First-principles data

formula & symmetry & system & method & result & measured \\
\hline
SiO2: α-quartz with 2 C, 1 N and 1 H added, and 2 Si removed, structure 092478 & - & - & r²SCAN & energy change from the start -0.79 eV & - \\
cubic Li$_{2}$PdSb (lithium palladium antimonide) & F-43m & (331) surface plane & r²SCAN+rVV10 & surface formation energy 0.9 J m-2 & - \\
Ba2CuO2Br & R-3m & - & DD-r²SCANH with spin-orbit coupling & calculated bandgap energy 5.0 eV & - \\
orthorhombic Ba2 La1 Nb1 O7 & Fmm2 & no spin & r²SCAN & atomic volume 16 Å³/atom & - \\
Li2PdCl6 & P-1 & (001) surface & r²SCAN+rVV10 & E$_{vac}$ − E$_{VBM}$ (semilocal DFT) 8.12 eV; electron affinity χ from a semilocal functional 6.58 eV & - \\
CaBe2Ge2-type LaPt$_{2}$Ge$_{2}$ (201) & - & - & r²SCAN & surface formation energy 1.2 J m-2 & - \\
K2NiF4-type barium orthoplumbate & - & - & HSE & calculated bandgap energy 2.5 eV & optical gap = 1.45 eV (from a Tauc plot, at an unstated temperature, by diffuse reflectance, on a powder) \\
tetragonal Zr-Pd-Au compound ZrPdAu & I4mm & - & r²SCAN+rVV10 & calculated density 12.32 g/cc; decomposition energy ΔE$_{d}$ (compound minus competing phases) -30 meV per atom; cohesive energy E$_{c}$ 5.51 eV per atom; density of states at the Fermi level 0.38 per eV per atom & - \\
orthorhombic Be1 O3 Si1 & Aem2 & - & GGA-PBEsol & atomic volume 11 Å³/atom & - \\
rhombohedral NaLiF$_{2}$ (sodium lithium fluoride) & R-3m & - & r²SCAN & bulk modulus B$_{0}$ 63 GPa & - \\
monoclinic Hg2 P2 Se6 & C2/c & - & HSE06+D3 & calculated minimum direct band gap 1.94 eV; calculated density 6.37 g/cc; decomposition energy ΔE$_{d}$ (compound minus competing phases) -36 meV per atom & density = 6.2 g/cm³ (monoclinic, calculated from X-ray cell) \\
monoclinic Pb$_{2}$WO$_{5}$ (lead tungsten oxide) & C2/m & - & r²SCAN & atomic volume 18 Å³/atom & - \\
Si: silicon with 3 O and 1 H added, in charge state +1, structure bd7bb4 & - & - & r²SCAN & energy change from the start -0.46 eV & - \\
NaZnP & P4/nmm & - & r²SCAN+rVV10 & net spin moment 0.0 μB per atom & - \\
BaRhPb & Pnma & (101) surface & GGA-PBE & WF 2.4 eV & - \\
orthorhombic La-Rh-Cu-Pb compound La$_{2}$RhCuPb & Pmc2$_{1}$ & - & r²SCAN & calculated density 8.85 g/cc; decomposition energy ΔE$_{d}$ (compound minus competing phases) 47 meV per atom; cohesive energy E$_{c}$ 4.62 eV per atom; density of states at the Fermi level 0.60 per eV per atom & - \\